When TiVMoN3 [No. 156] is calculated with LAK, the average DOS within approximately ±0.2 eV of the Fermi level is 0.471 states/eV per atom.

When unstrained SiC (4H, P63mc) is measured, the band gap is 3.1 eV (298 K). When 4H-SiC (-2.4% uniaxial deformation along [0001]) is calculated with GGA-PBEsol, the calculated band gap is 1.97 eV.

In the lab, unstrained NaBr (Fm-3m) shows a static permittivity of 6.27 (298 K). We ran GGA-PBE on rock-salt NaBr [Fm-3m] (+2% uniaxial strain along [001]) and found that its static k value is 7.4.

In experiments on unstrained Sn3PO4F3 (R3), a = 11.87, c = 4.69 Å (diffraction). We ran GGA-PBE on Sn3PO4F3 [No. 146] (+1.6% uniaxial deformation along [1-100]) and found that its unit cell dimension c is 4.715 Å, its density is 4.031 g/cm³, its mean distance to the closest neighbouring atom is 1.865 Å, its minimum distance from F to its nearest neighbors is 2.118 Å, its largest F–ligand distance in the first coordination shell is 2.342 Å and its mean transverse normal strain is -0.259 %.

We ran GGA-PBE on PdNiGe2 [No. 11] (under biaxial strain of -0.5% in the (001) plane) and found that its V/N is 15.1 Å³/atom.

As measured, GaP0.8As0.2 (alloy, F-43m) has a smallest direct gap of 2.44 eV (polycrystal, 1e+17 carriers per cm³, 300 K, electroreflectance). We ran HSE06@PBE on Ga5P4As [No. 44] and found that its calculated E_g^dir is 2.078 eV.

When CoNiC2 [P4/mmm] is calculated with MACE-MPA-0 (machine-learned potential), the V/N is 7.8 Å³/atom.

We ran GGA-PBE on Ag2Cd [No. 71] and found that its average DOS within approximately ±0.2 eV of the Fermi level is 0.300 states/eV per atom.

When CaSrSn2O6 [No. 123] is calculated with GGA-PBE, the calculated E_g^dir is 2.401 eV.

When Zn3Sb2O8 [No. 15] is calculated with MACE-MPA-0 (machine-learned potential), the V/N is 15.4 Å³/atom.

When InAl2As3 [I-4m2] (on the lattice of InAl2Sb3) is calculated with GGA-PBEsol (remark: without LO-TO splitting), the highest Γ-point phonon frequency is 290 cm-1.

When tetragonal WSi2 [I4/mmm] is calculated with LAK, the average DOS within approximately ±0.2 eV of the Fermi level is 0.065 states/eV per atom.

We ran r2SCANh on CuMnO2 [No. 2] (1.5 GPa) and found that its calculated band gap is 1.70 eV.

When InGaAl2N4 [No. 8] (+2.4% [010] uniaxial strain, lateral dimensions fixed) is calculated with HSE06@PBE, the calculated band gap is 2.98 eV.

We ran GGA-PBEsol on BaCaTi2O6 [No. 123] and found that its lattice constant a is 5.540 Å, its unit cell dimension c is 3.902 Å, its density is 5.118 g/cm³, its mean distance to the closest neighbouring atom is 2.114 Å, its minimum distance from Ti to its nearest neighbors is 1.951 Å and its largest Ti–ligand distance in the first coordination shell is 1.959 Å.

When La2ScTiO6 [No. 123] (1.5 GPa) is calculated with GGA-PBE, the average DOS within approximately ±0.2 eV of the Fermi level is 0.484 states/eV per atom and the degree of spin polarisation around E_F is 18.18 %.

When NaTmO2 [No. 141] (under biaxial strain of +1.5% in the (001) plane) is calculated with GGA-PBE, the relative change in the (001) interplanar spacing is -1.485 %.

We ran r2SCAN+D3(BJ) on W3TiS4Te4 [No. 6] and found that its formation enthalpy is -0.57 eV/atom.

When K2CdFeF6 [P4/mmm] is calculated with PBE+U, the V/N is 16.4 Å³/atom.

When TaNbCl8 [No. 89] is calculated with PET-OMat-S (machine-learned potential), the wavenumber of the lowest-lying optical phonon at the Brillouin zone centre (negative if imaginary) is -125.1 cm-1.

When In2PAs [No. 8] (+1% uniaxial deformation along [100]) is calculated with LDA, the V/N is 26.4 Å³/atom.

We ran GGA-PBEsol on InGa2NSb2 [No. 119] and found that its V/N is 23.3 Å³/atom.

When CoAg3 [No. 25] (+3% [100] uniaxial strain, lateral dimensions fixed) is calculated with PET-OMat-S (machine-learned potential), the strain energy is 6.621 meV atom⁻¹ and the uniaxial stress σ (positive in tension) is 4.128 GPa.

When B2NP [P-6m2] is calculated with GFN1-xTB (tight binding) (remark: doubtful: it relaxed to a cell whose proportions differ from the given one's by over 8%), the G_VRH is 15.76 GPa, the E_VRH is 45.08 GPa, the stiffness matrix element C11 is 398.9 GPa, the stiffness matrix element C12 is 395.8 GPa, the stiffness matrix element C13 is 11.91 GPa and the stiffness matrix element C33 is 29.66 GPa.